compound & space group & theory & mean atomic volume [Å3/atom] & expt. \\
\hline
Na$_{3}$Th$_{2}$PaTe$_{6}$ & C2/m & r²SCAN+rVV10 & 31.9 & - \\
Li$_{4}$Cr$_{3}$Ti$_{2}$V$_{3}$O$_{16}$ & P1 & r²SCAN+U & 9.8 & - \\
Mg4PtSi2 & R-3m & r2SCAN & 20.1 & - \\
V$_{4}$SiSe$_{4}$ & Pbam & r²SCAN+rVV10 & 19.7 & - \\
AlSbSeCl$_{4}$ & I$\bar{4}$ & r²SCAN+rVV10 & 27.6 & - \\
Y3ScMg6 & P21/m & r2SCAN & 25.8 & - \\
Au$_{3}$Cd & Pm$\bar{3}$m & r2SCAN & 18.0 & Au3Cd (P4/mmm): volume 17.46 Å³/atom (diffraction) \\
Th$_{2}$CF$_{2}$ & P$\bar{3}$m1 & r2SCAN & 17.1 & - \\
Y$_{5}$Co$_{2}$Te & I4/mcm & r2SCAN & 24.7 & - \\
Ca$_{3}$ZnGa$_{3}$ & C2/m & r2SCAN & 23.9 & - \\
Ca5Al5Bi & P-6m2 & r2SCAN & 25.6 & - \\
MoRuRhIr & Pmmm & r2SCAN & 14.1 & - \\
BaSc$_{2}$S$_{3}$ & P$\bar{3}$m1 & r2SCAN & 21.5 & - \\
Ga$_{2}$SnTe$_{4}$ & Cccm & r²SCAN+rVV10 & 31.0 & - \\
Y3Ir2Sn3 & Cmcm & r2SCAN & 23.1 & - \\
Sc$_{2}$Mg$_{2}$Zn & I4/mmm & r2SCAN & 21.3 & - \\
Na3P3O9·6H2O & P-1 & r²SCAN+rVV10 & 10.2 & - \\
FeCo$_{2}$Zn & P4/mmm & r2SCAN & 11.6 & - \\
Sc$_{20}$O$_{19}$ & I4/m & r2SCAN & 11.3 & - \\
Hf$_{2}$Ru$_{3}$Al & P4/mmm & r2SCAN & 15.7 & - \\
HgS$_{2}$O$_{7}$ & P2$_{1}$/c & r2SCAN & 14.1 & - \\
CaYCu$_{2}$Si$_{2}$ & P$\bar{3}$m1 & r2SCAN & 19.4 & - \\
C$_{11}$H$_{9}$FN$_{2}$O$_{3}$ & P$\bar{1}$ & r²SCAN+rVV10 & 9.3 & - \\
BaLaAu$_{2}$ & P2$_{1}$/m & r2SCAN & 30.1 & - \\
Rb$_{2}$PtClF$_{3}$ & Amm2 & r2SCAN & 22.5 & - \\
CaCu$_{9}$Al$_{4}$ & I4/mcm & r2SCAN & 14.1 & - \\
Ba$_{2}$InSn$_{2}$ & C2/m & r2SCAN & 36.0 & - \\
Pt6In2B & Fm-3m & r2SCAN & 15.5 & - \\
Ca$_{2}$AgSn & Fm$\bar{3}$m & r2SCAN & 26.5 & - \\
ScUCl$_{6}$ & C2/m & r²SCAN+rVV10 & 27.6 & - \\
Ag$_{2}$AmBr$_{8}$ & C2/m & r²SCAN+rVV10 & 33.0 & - \\
HfTiRuIr & F-43m & r2SCAN & 15.9 & - \\